{"formula": "molybdenum diarsenide (MoAs2)", "sg": "#12", "case": "+2.4% biaxial strain in the (001) plane", "xc": "DFT (PBEsol)", "V/N [Å^3/atom]": 17.1, "lab value": "unstrained MoAs2 (C2): volume = 16.77 Å³/atom (diffraction)"}
{"formula": "Cs2TiClBr5", "sg": "I4mm", "xc": "HSE06 hybrid DFT", "E_form [eV atom⁻¹]": -1.78}